formula; symmetry; method; elastic constant C33 [GPa]; elastic constant C44 [GPa]; elastic constant C66 [GPa]; observed
Be4B; P4/nmm; MS2; 310; 178; 111; -
rock-salt LiI; -; vdW-DF-cx; 43.5; 15.2; 15.2; C44 13.5 GPa (rock salt, single crystal)
spinel ZnGa₂O₄; Fd3̄m, #227; rev-vdW-DF2; 242; 109; 109; -
zinc-blende InAs; F4̄3m, #216; r²SCAN+D3; 84.7; 39.0; 39.0; C44 39.6 GPa (single crystal, 300 K)
monoclinic NaNiO₂; -; vdW-DF3-opt2; 197; 69.1; 80.7; -
clausthalite (PbSe); -; HSE06+D3; 154; 18.6; 18.6; C44 15.91 GPa (298 K)
cubic perovskite BaTiO₃; -; r²SCAN+rVV10; 327; 135; 135; C44 108 GPa (cubic, single crystal, paraelectric phase)
corundum-type Ti2O3; R-3c; revPBE; 293; 90.0; 85.8; -
fcc Pb; -; BLYP; 38.1; 11.2; 11.2; C44 14.4 GPa (fcc, single crystal, 298 K)
gamma′-Ni3Al; Pm-3m; HSE06; 242; 140; 140; C44 125.8 GPa (cubic L12, single crystal)
cubic Y₂O₃; -; RPBE; 199; 66.7; 66.7; C44 74.6 GPa (single crystal, 295 K, Brillouin spectroscopy)
B2 MgAg; Pm3̄m, #221; r²SCAN+D3; 97.0; 59.6; 59.6; C44 51.7 GPa (beta', single crystal, 77 K)
NaCl-type BaS; -; PBE0; 96.4; 19.7; 19.7; -
wurtzite InN; P6₃mc, #186; AM05; 220; 49.3; 55.9; InN (P63mc): C33 265 GPa (film, grazing-incidence inelastic x-ray scattering), C44 55 GPa (film, grazing-incidence inelastic x-ray scattering), C66 58 GPa (film, grazing-incidence inelastic x-ray scattering)
cubic BaF2; Fm-3m; B3LYP; 89.3; 24.7; 24.7; C44 25.4 GPa (300 K)
face-centered cubic Ir; -; vdW-DF2; 443; 188; 188; C44 256 GPa (single crystal, 300 K)
BaV₂O₆·H₂O; P2₁2₁2₁, #19; revPBE+D3; 34.4; 14.5; 25.6; -
rock-salt ZrC; Fm-3m; BEEF-vdW; 463; 151; 151; C44 159.3 GPa (rock salt, single crystal)
Mn2Al3Si3O11(OH)3; P21/m; vdW-DF2; 247; 48.2; 82.0; -
RuO₂; Pa3̄, #205; optB86b-vdW; 481; 166; 166; C44 144 GPa (Brillouin scattering)
cubic perovskite KNiF₃; -; r²SCAN+D3; 178; 39.4; 39.4; -
NdScO3; Pnma; HSEsol; 310; 93.8; 113; -
cubic Lu₂O₃; -; MS2; 243; 81.4; 81.4; -
gamma-CuI; F-43m; HSE06+D3; 56.5; 21.2; 21.2; C44 18.2 GPa (sphalerite)